{"formula": "Pd5AgZn4", "sg": "P4/mmm", "case": "neutral Zn-on-Pd antisite (13-fold site), 40-atom cell, from the pure elements", "xc": "PET-OMat-S (machine-learned potential)", "ΔEf [eV]": 0.42}
{"formula": "Hf2Zr2CN3", "sg": "P3m1", "case": "Bi substituting for Zr (next to 6 N), 1 in 8", "xc": "r²SCAN", "average DOS within approximately ±0.4 eV of the Fermi level [states/eV per atom]": 0.252}
{"formula": "GaAl3As4", "sg": "R3m", "case": "neutral Al vacancy (site 3 of 3), under -2% of biaxial strain in the (0001) plane ({111} on the underlying cubic axes), 32-atom cell, from the pure elements", "xc": "LDA", "remark": "doubtful: it includes the strain energy of another functional's geometry", "ΔEf [eV]": 3.87}
{"formula": "Mg3MnO4(100) slab", "sg": "I4/mmm, No. 139", "case": "4.3 Å thick film", "xc": "PBEsol", "remark": "not the ground state", "maximum local spin moment [μ_B]": 4.182}
{"formula": "MnNiSn", "sg": "F-43m", "xc": "r2SCAN+rVV10", "V/N [Å3/atom]": 16.9}
{"formula": "CoPd3Si4", "sg": "Pm", "case": "Au substituting for Co, 1 in 4", "xc": "PBEsol", "substitution energy E_sub [eV]": 1.50}
{"formula": "Sc2NbZn", "sg": "P4/mmm, No. 123", "xc": "rVV10", "average DOS within approximately ±0.2 eV of the Fermi level [states/eV per atom]": 0.960, "average Fermi velocity [10⁵ m/s]": 2.708}
{"formula": "Mg5Pt3(101) slab", "sg": "I4/mcm, No. 140", "case": "9.4 Å thick film", "xc": "HISS", "remark": "doubtful", "average DOS within approximately ±0.2 eV of the Fermi level [states/eV per atom]": 0.338}
{"formula": "CaSn2Bi2(10-11) slab", "sg": "R-3m, No. 166", "case": "3.9 Å thick film", "xc": "SOGGA", "average DOS within approximately ±0.2 eV of the Fermi level [states/eV per atom]": 0.609}
{"formula": "Si2Se", "case": "neutral antisite Si on the Se sublattice in a sheet, 24-atom host supercell", "xc": "HSE12s", "CBM depth below vacuum [eV]": 4.61}
{"formula": "Ca3Ag8Ga", "sg": "Cm, No. 8", "xc": "HSE06", "average DOS within approximately ±0.4 eV of the Fermi level [states/eV per atom]": 0.358}
{"formula": "hexagonal gallium telluride", "xc": "r2SCAN+rVV10", "calculated largest energy gap near the Fermi level [eV]": 0.505, "calculated E_LUMO − E_HOMO [eV]": 0.505, "experiment": "GaTe (P63/mmc): smallest direct gap 1.45 eV (film, optical transmission)"}
{"formula": "LaAu2ZnGa", "sg": "I-4m2, No. 119", "xc": "PET-OMat-S (machine-learned potential)", "remark": "doubtful: it relaxed to a cell whose proportions differ from the given one's by over 8%", "bulk modulus [GPa]": 83}
{"formula": "L12 Pd3Sn", "case": "Rh at the Sn position, sublattice concentration 1/8", "xc": "AM05", "remark": "doubtful: it includes the strain energy of another functional's geometry", "substitution energy E_sub [eV]": 3.12}
{"formula": "KNa4I5", "sg": "Immm", "case": "Cs substituting for K, 1 in 5", "xc": "HSE06", "substitution energy E_sub [eV]": 0.25}
{"formula": "perovskite gadolinium indate", "xc": "PBEsol", "maximum local spin moment [μ_B]": 6.853}
{"formula": "RhCo8(100) slab", "sg": "I4/mmm, No. 139", "case": "11.2 Å thick film", "xc": "HSE06", "remark": "doubtful: it includes the strain energy of another functional's geometry", "γ_surf [J/m^2]": 2.15}
{"formula": "CeRh2Sn2", "sg": "P4/nmm, No. 129", "xc": "r2SCAN+SOC", "average DOS within approximately ±0.2 eV of the Fermi level [states/eV per atom]": 0.728, "maximum local spin moment [μ_B]": 0.922, "max. abs. orbital moment on a single atom [μ_B]": 0.203}
{"formula": "ordered LaAs0.5Sb0.5", "case": "(110) film, ≈9-Å-thick layer, film plane {100} in the underlying cubic frame", "xc": "HSEsol", "calculated bandgap energy [eV]": 0.00}
{"formula": "Heusler LiRhGa2", "case": "Ir at the Rh position, sublattice concentration 1/8", "xc": "LDA", "average DOS within approximately ±0.4 eV of the Fermi level [states/eV per atom]": 0.373}
{"formula": "BaPtS6", "sg": "P-1, No. 2", "xc": "HSE06", "unit-cell parameter a [Å]": 5.592, "length of lattice vector b [Å]": 5.963, "c [Å]": 7.776, "ρ [g cm⁻³]": 3.620, "avg. NN distance rNN [Å]": 2.219, "average bond length from Pt to its 4 closest atoms [Å]": 2.339}
{"formula": "Nb2RhCo", "sg": "P4/mmm", "case": "neutral Co vacancy, 32-atom cell", "xc": "r²SCAN", "average DOS within approximately ±0.4 eV of the Fermi level [states/eV per atom]": 0.980}
{"formula": "RhPt5Pd4(110) slab", "sg": "P4/mmm, No. 123", "case": "3.9 Å thick film", "xc": "vdW-DF-C09", "E_vac − EF [eV]": 5.46}
{"formula": "ordered inverse spinel zinc orthotitanate", "case": "Cu at the Zn position (6-fold site), sublattice concentration 1/8", "xc": "HSE06", "calculated largest energy gap near the Fermi level [eV]": 3.665, "calculated E_LUMO − E_HOMO [eV]": 3.665, "net spin magnetisation per cell [μ_B]": 1, "maximum local spin moment [μ_B]": 0.758, "experiment": "undoped Zn2TiO4 (cubic inverse spinel, Fd-3m): optical gap 3.44 eV (direct Tauc plot, phase assigned within multiphase powder, diffuse reflectance Tauc plot)"}
{"formula": "LaPdSb2", "case": "(100) film, film thickness ~9 Å", "xc": "r²SCAN", "average DOS within approximately ±0.2 eV of the Fermi level [states/eV per atom]": 0.671}
{"formula": "thortveitite-type In2Ge2O7", "sg": "C2/m", "case": "B substituting for Ge, 1 in 6", "xc": "HSE06", "calculated largest energy gap near the Fermi level [eV]": 2.465, "calculated E_LUMO − E_HOMO [eV]": 2.465, "net spin magnetisation per cell [μ_B]": 1, "maximum local spin moment [μ_B]": 0.409, "experiment": "undoped In2Ge2O7 (C2/m): band gap 4.43 eV"}
{"formula": "BaSr3N2FBr", "sg": "P2/m, No. 10", "xc": "PBEsol", "calculated bandgap energy [eV]": 1.48}
{"formula": "IrAl3(100) slab", "sg": "Pnma, No. 62", "case": "10.6 Å thick film", "xc": "LDA", "remark": "doubtful: it includes the strain energy of another functional's geometry", "γ_surf [J/m^2]": 2.33}
{"formula": "Li2HfCl6", "case": "Se substituting for Cl in a sheet, 1 in 24", "xc": "HSE12s", "calculated largest energy gap near the Fermi level [eV]": 2.257, "calculated E_LUMO − E_HOMO [eV]": 1.672, "net spin magnetisation per cell [μ_B]": 1, "maximum local spin moment [μ_B]": 0.632}
{"formula": "YHfB4", "sg": "P-3m1, No. 164", "case": "Zr at the Hf position, sublattice concentration 1/9", "xc": "TM", "average DOS within approximately ±0.4 eV of the Fermi level [states/eV per atom]": 0.227}
{"formula": "MgAuP", "sg": "P3m1", "xc": "LDA", "average DOS within approximately ±0.4 eV of the Fermi level [states/eV per atom]": 0.200}
{"formula": "WMo2Cr(110) slab", "sg": "P4/mmm, No. 123", "case": "6.5 Å thick film", "xc": "r2SCAN+rVV10", "average DOS within approximately ±0.2 eV of the Fermi level [states/eV per atom]": 0.875}